Simulation summary

According to PET-OMat-S (machine-learned potential), cubic ZnMn (Pm-3m) has a ΔHf of 0.0 eV per atom.

According to LDA, trigonal Al2GaP3 (P3m1) ((0001)-plane biaxial strain: -1.6%) has a unit-cell parameter a of 3.772 Å, a lattice parameter c of 9.470 Å, a density of 3.083 g cm⁻³, an average nearest-neighbor distance of 2.324 Å, a minimum first-shell coordination distance d_min of Al of 2.325 Å and a longest Al–neighbour distance in the first coordination sphere of 2.351 Å.

According to rev-vdW-DF2, rhombohedral GeBiGaTe4 (R3m) has a ΔHf of -0.1 eV per atom.

At the HSE06 level, tetragonal ZnCdS2 (P-4m2) ((001)-plane biaxial strain: -1.5%) shows a computed band-gap energy of 2.1 eV.

According to PBEsol, tetragonal AlLiZn (P4mm) (in the ZnGaAl lattice) has a computed band-gap energy of 0.0 eV.

According to r2SCAN+rVV10, 1T-chromium diselenide (under uniaxial strain of +3% in the [11-20] direction) has a near-Fermi-level density of states (DOS, window half-width ≈ 0.2 eV) of 0.514 states/eV per atom, a Fermi velocity averaged over the Fermi surface of 4.601 10⁵ m/s, a spin polarisation near the Fermi level of 47.97 % and a largest single-site spin moment (m_max) of 2.938 μ_B.

According to AM05, NaLiI6O16 (P-4) (at 10 GPa) has a computed band-gap energy of 2.6 eV.

According to r2SCAN, Sr5Fe2IrO10 (I4/mmm) has a largest single-site spin moment (m_max) of 3.790 μ_B.

According to LDA+U, Mn2OS (P21/m) (-2.4% biaxial strain in the (100) plane) has a largest single-site spin moment (m_max) of 4.276 μ_B.

At the r2SCAN+D3(BJ) level, trigonal Au3CsSbCl (P3m1) (remark: doubtful: it relaxed to a cell whose proportions differ from the given one's by over 8%) shows a computed Eg (direct) of 1.181 eV.

According to AM05+SOC, trigonal NiPdSi (P3m1) (under uniaxial strain of +0.5% in the [1-100] direction) has a near-Fermi-level density of states (DOS, window half-width ≈ 0.2 eV) of 0.499 states/eV per atom.

At the PBEsol level, KLaHf2O6 (P4/mmm) shows an electron effective mass m* of 0.56 m_0.

At the PBE level, rhombohedral TiSiC2 (R3m) ((0001) biaxial strain, ε∥ = +1.5%, ε⊥ = 0) shows a computed band-gap energy of 1.3 eV.

At the PBEsol level, trigonal Al2LuYO6 (P-3m1) ((0001)-plane biaxial strain: -3.6%) shows an average volume per atom of 11 A^3/atom.

At the PBEsol level, α-elemental tin (Fd-3m) shows an average volume per atom of 35 A^3/atom. In experiments on it, the volume is 34.19 Å³/atom (diffraction).

At the PBEsol level, rhombohedral GaSc3O6 (R3) (in the In3GaO6 lattice) shows an electron effective mass m* of 1.71 m_0.

According to SevenNet-0 (machine-learned potential), hexagonal Sn4AlInAs2 (P-6m2) has a Hill shear modulus of 11.92 GPa, a polycrystalline Young's modulus (Hill) of 31.97 GPa, a second-order elastic constant C11 of 41.78 GPa, a second-order elastic constant C12 of 25.83 GPa, a second-order elastic constant C13 of 29.10 GPa and a second-order elastic constant C33 of 54.04 GPa.

At the PBEsol level, cubic VSi3 (Pm-3n) (remark: doubtful) shows a spin polarisation near the Fermi level of -54.55 %.

According to PBE, rutile vanadium(IV) oxide (FM) has a net magnetic moment μ of 0.3 Bohr magnetons per atom.

At the PBE level, rhombohedral AgBiSe2 (R-3m) (+0.8% biaxial strain in the (10-10) plane) shows an average volume per atom of 25 A^3/atom. As measured, unstrained AgBiSe2 (R-3m) has a volume of 24.77 Å³/atom (diffraction).

At the PBEsol level, monoclinic Sn2Ge3Si3 (Cm) shows a unit-cell parameter a of 13.50 Å, a b-axis length of 4.098 Å, a lattice parameter c of 7.113 Å, a density of 4.623 g cm⁻³, an average nearest-neighbor distance of 2.442 Å and an angle β between the conventional lattice vectors a and c of 99.88 °.

At the LDA level, rhombohedral PbSi4CGe4 (R3m) shows a computed band-gap energy of 0.0 eV.

At the PBE level, tetragonal InNa3 (I4/mmm) (at a pressure of 4 GPa) shows a near-Fermi-level density of states (DOS, window half-width ≈ 0.2 eV) of 0.481 states/eV per atom and a Fermi velocity averaged over the Fermi surface of 6.241 10⁵ m/s.

According to HSE06@PBE, a nanosheet of GaInSSe (biaxially strained in plane by -0.5%) has a computed band-gap energy of 2.2 eV.